First-principles data

Q: What does LAK give for EuZn2P2 (P-3m1)?
A: The magnetic moment is 1.40 μB per atom.
Experimentally, it has a saturation moment per atom of 1.4 μB (trigonal anti-La2O3 (CaAl2Si2) type, single crystal, in a saturating field, magnetisation versus field).